Simulation summary

At the r2SCAN level, La2MgAg3Ga4 (P-4m2) shows a bare intraband plasma frequency ħω_p of 4.71 eV, a minimum principal-axis bare plasma energy ħω_p,min of 3.98 eV, a lowest plasmon energy ħω_pl of 12.32 eV, a −ε1/ε2 at 633 nm of 0.40, a solar absorptance αs (opaque) of 38 % and a luminous transmittance of a 10 nm thick film of 32 %. At the r²SCAN+rVV10 level, Cs2TlInBr6 (Fm-3m) shows an effective mass of electrons of 0.31 m0. At the HSE06 level, Ag₂EuSrSb₂ (P3̄m1) shows a calculated minimum direct band gap of 0.84 eV. At the r2SCAN level, WCa₃O₅Cl₂ (Pnma) shows a mean atoms-in-molecules (AIM) charge on Ca of 1.62 e, a mean atoms-in-molecules (AIM) charge on W of 3.04 e, a mean atoms-in-molecules (AIM) charge on O of -1.25 e and a mean atoms-in-molecules (AIM) charge on Cl of -0.83 e. According to r2SCAN, Au₃NiSc₂ (P4mm) has a volume per atom of 17.3 A^3/atom. According to r2SCAN, Ga₂CuNi (Pnma) has a color coordinate L* of 81, a CIELAB a* of -3, a CIE b* of 5 and a CIELAB chroma C* of 6. At the r2SCAN level, Nb₆C₂N (P3̄m1) shows a volume per atom of 13.8 A^3/atom. At the r2SCAN level, ScPdAl (Pnma) shows an interband ε2 at 3 eV of 8.4 and an interband ε2 at 5 eV of 9.1. At the r2SCAN level, Ga₁₂AgY₃ (P4/mmm) shows an orbital-resolved DOS at EF for Y 4d (eV⁻¹ per Y atom) of 0.39, an orbital-resolved DOS at EF for Ag 4d (eV⁻¹ per Ag atom) of 0.057, an orbital-resolved DOS at EF for Ga 4s (eV⁻¹ per Ga atom) of 0.080 and an orbital-resolved DOS at EF for Ga 4p (eV⁻¹ per Ga atom) of 0.21. According to r2SCAN, ErNiGe (Pnma) has a magnitude of the Ge quadrupole coupling constant of 31.4 MHz and a highest zero-field quadrupole resonance frequency of the Ge nuclei of 5.21 MHz. At the r2SCAN level, BiI₃O₉ (P2₁/c) shows a volume per atom of 15.7 A^3/atom. Experiment gives it a volume of 15.37 Å³/atom (diffraction). At the r2SCAN level, TiU₂K₃S₆ (C2/m) shows a Drude plasma energy ħΩ_p of 1.32 eV, an rms electron group velocity at EF of 2.60 ×10⁵ m/s, a ρ0λ product of 76.7 ×10⁻¹⁶ Ω m², an ωp,min of 0.29 eV, a maximum plasma frequency of 1.63 eV and a product of bulk resistivity and mean free path (ρ0λ) along the optimal axis of 50.7 ×10⁻¹⁶ Ω m². At the r2SCAN level, YScRh2Ga4 (Amm2) shows a bare intraband plasma frequency ħω_p of 4.72 eV, a minimum principal-axis bare plasma energy ħω_p,min of 4.33 eV, a lowest plasmon energy ħω_pl of 14.60 eV, a −ε1/ε2 at 633 nm of 0.21, a solar absorptance αs (opaque) of 42 % and a luminous transmittance of a 10 nm thick film of 32 %. At the r2SCAN level, Mg₃Gd (Fm3̄m) shows a volume dependence of the magnetic moment, ∂ln m/∂ln V of 0.11 and a B of 41.3 GPa. According to r2SCAN, PbLi₂SiSeS₃ (Cm) has a volume per atom of 21.2 A^3/atom. At the r2SCAN level, CrTlSeO₆ (P312) shows a bulk resistivity times mean free path along the axis where the product is largest of 946 ×10⁻¹⁶ Ω m².